Computed values

Q: What does DFT-PBE give for a neutral oxygen interstitial in YScTa2O8 (space group P2) (24-atom simulation cell)?
A: The maximum host-atom displacement is 0.500 Å.

Task: estimate the PBE+D2 result for substitutional zirconium on the scandium site in ScAl3O6 (space group R3) (1-in-4 replacement).
Answer: total magnetic moment per cell 1 μ_B and maximum local spin moment 0.279 μ_B

Task: estimate the AM05 result for MnP-type PdSi (space group Pnma) (remark: doubtful: it includes the strain energy of another functional's geometry).
Answer: ΔE_f -0.61 eV per atom
When it is measured, the formation enthalpy is -57.8 kJ/mol.

Q: What does DFT-PBE give for rock-salt sodium fluoride (space group Fm-3m) (remark: doubtful)?
A: The direction-averaged hole mass m_h (harmonic mean) is 2.458 m_0.

Q: What does DFT-PBEsol give for the neutral calcium vacancy in scheelite-type calcium selenate (24-atom simulation cell)?
A: The total magnetic moment per cell is 2 μ_B and the maximum local spin moment is 0.196 μ_B.

Q: What does PBE0@PBE give for alpha-germanium nitride?
A: The calculated maximum bandgap in the neighbourhood of the Fermi energy is 4.124 eV and the calculated occupied-unoccupied gap is 4.124 eV.

Q: What does DFT-PBE give for the (11-20) surface plane of Al2AsSb (space group P3m1) (film thickness 8.4 Å)?
A: The electron affinity (EA) is 3.89 eV.

Task: estimate the DFT (LDA) result for the (001) surface plane of galena (lead sulfide) (space group Fm-3m) (film thickness 8.9 Å).
Answer: electron affinity (EA) 3.83 eV
Experiment gives PbS (Fm-3m) an electron affinity of 4.6 eV (300 K).

Task: estimate the DFT (LDA) result for the (11-20) surface of Zn2SSe (space group P3m1) (7.7 Å film).
Answer: electron affinity (EA) 3.78 eV

Task: estimate the DFT (r2SCAN) result for the (11-20) surface plane of sodium yttrium sulfide (space group R-3m) (film thickness 4.0 Å).
Answer: ⟨d_NN⟩ 2.608 Å, slab thickness d between the centres of the outermost atoms 2.145 Å and shortest interatomic distance 2.562 Å

Q: What does DFT-PBE give for a neutral Se vacancy (next to 1 Ga and 3 In) in ScInGa2Se6 (space group P-3m1) (40-atom cell, from the pure elements)?
A: The E_f is 0.82 eV.

Task: estimate the DFT-PBEsol result for Mo2WO9 (space group P-3m1) (remark: doubtful: the cell and its end members may not have kept one structure).
Answer: mixing enthalpy with respect to Pm-3m WO3 and Pm-3m MoO3 1.790 meV atom⁻¹

Task: estimate the DFT-PBE result for the neutral oxygen vacancy in KO3Br (space group R3m) (45-atom supercell, elemental reference states).
Answer: E_f 0.78 eV

Q: What does r2SCAN0 give for substitutional arsenic on the silicon site (site 3 of 3) in Ge3Si (space group P3m1) (1-in-9 replacement) (remark: doubtful: the step to a band edge, which was taken from another method's bands, may not hold here)?
A: The calculated occupied-unoccupied gap is 0.000 eV.

Task: estimate the WC result for Sr2TeSe (space group P4/mmm).
Answer: B_0 40 GPa

Q: What does DFT-PBE give for substitutional fluorine on the oxygen site (next to 1 Nb) in barium iron niobate (space group P4/mmm) (x_F = 16.7%)?
A: The a-axis lattice constant is 4.022 Å, the cell parameter along the c axis is 8.761 Å, the mean dopant–nearest-neighbour distance is 2.202 Å and the relative change in volume per atom is 3.587 %.

Q: What does DFT-PBE give for the (11-20) surface plane of Ga5As2Sb3 (space group R3m) (film thickness 6.4 Å)?
A: The surface energy per unit area is 0.47 J/m^2.

Task: estimate the HSE06@PBE result for alpha-cristobalite germanium dioxide (space group P41212).
Answer: calculated band gap 5.30 eV
Experiment gives GeO2 (rutile, P42/mnm) a band gap of 4.6 eV (single crystal, spectroscopic ellipsometry).

Q: What does PET-MAD-S 1.6 (machine-learned potential) give for Al3In (space group Pm-3m)?
A: The elastic Debye temperature θ_D is 234.8 K.

Q: What does DFT-PBE give for InGaAlP3 (space group P3m1)?
A: The frequency of the lowest Γ-point optical mode (negative values denote imaginary frequencies) is 58.57 1/cm.

Q: What does PBE+D3(BJ) give for a free-standing 2D crystal of 2H-tin disulfide (3 ML)?
A: The energy of cleavage is 0.33 J/m^2.

Task: estimate the DFT (r2SCAN) result for a slab cut parallel to the (10-10) plane of zirconium monosulfide (≈12 Å thick, S → Se substitution at the outermost S sites).
Answer: workfunction 3.87 eV

Task: estimate the DFT-PBEsol result for the (110) surface of rock-salt ScS (space group Fm-3m) (9.1 Å film).
Answer: D(E) averaged from about 0.2 eV below to about 0.2 eV above E_F 0.693 states/eV per atom

Q: What does DFT-PBE give for a neutral Si-on-C antisite (next to 4 V) in VSiC2 (space group P3m1) (32-atom cell) (remark: doubtful: the average over energy may be far from the value at the Fermi level itself, and can even change the other way)?
A: The D(E) averaged from about 0.4 eV below to about 0.4 eV above E_F is 0.443 states/eV per atom.